Simulation summary

Compound & Space group & Case & Functional & Remark & Volume [Å³ per atom] & expt. \\
\hline
Ti3ReNi2 & P4/mmm & - & HSE & - & 13.9 & - \\
TiMoVCrC2 & P4mm & - & LAK & - & 11.5 & - \\
Ni$_5$Fe & P$\bar{6}$2m & - & MEAM (force field) & - & 11.2 & - \\
TeO$_2$ (tellurium(IV) oxide) & Ima2 & - & SevenNet-l3i5 (machine-learned potential) & - & 17.6 & TeO2 (P41212): volume 14.70 Å³/atom (diffraction) \\
ZnHgS2 & P3m1 & - & DFT-LDA & - & 21.6 & - \\
NaCsGe$_2$F$_6$ & Pm & - & PET-MAD-S 1.6 (machine-learned potential) & - & 23.5 & - \\
Mo$_3$V & Fm$\bar{3}$m & - & r2SCAN+rVV10 & - & 15.0 & - \\
cubic boron monoarsenide & F$\bar{4}$3m & - & DFT-LDA & - & 13.3 & volume 13.63 Å³/atom (diffraction) \\
AuCuAl & Ama2 & - & GAM & - & 15.0 & - \\
CrSn2 & I4/mmm & - & GGA-PBEsol & doubtful: it relaxed to a cell whose proportions differ from the given one's by over 8% & 18.2 & CrSn2 (Fddd): volume 19.68 Å³/atom (diffraction) \\
PbHgF$_6$ & R$\bar{3}$ & - & r²SCAN & - & 16.0 & - \\
BiLiCa & I4/mmm & - & PET-OMAD-S (machine-learned potential) & - & 26.8 & - \\
HgMgS$_2$ & P$\bar{4}$m2 & - & WC & - & 24.0 & - \\
Sr5MgO6 & C2/m & +2% biaxial strain in the (100) plane & r2SCAN+D3(BJ)-ATM & - & 16.2 & - \\
MgSc2O4 & Cmcm & - & rigid-ion Morse (force field) & - & 11.0 & - \\
rock-salt SnTe & Fm-3m & - & DFT-LDA & - & 30.1 & volume 31.55 Å³/atom (diffraction) \\
Pb2HfTiO6 & Imm2 & - & SevenNet-l3i5+D3(BJ) (machine-learned potential) & - & 14.2 & - \\
PdTa$_3$ & Cmmm & - & r²SCAN & - & 17.1 & - \\
NiO2 & P63mc & -1.5% biaxial strain in the (0001) plane & rVV10 & doubtful: it relaxed to a cell whose proportions differ from the given one's by over 8% & 9.9 & - \\
ZrTi2Nb6 & Fmmm & - & r2SCAN+D3(BJ)-ATM & - & 18.2 & - \\
TiMgTeO$_6$ & P312 & - & GGA-PBEsol & - & 11.2 & - \\
MoTa & Cmme & - & MS-PBEl & - & 16.6 & - \\
V$_3$Ba$_2$O$_9$ & P2$_1$ & +2.25% [001] uniaxial strain & HSE & - & 15.3 & unstrained V3Ba2O9 (P21): volume 14.70 Å³/atom (diffraction) \\
Ti4SiC2As & P-6m2 & - & rev-vdW-DF2 & - & 13.1 & - \\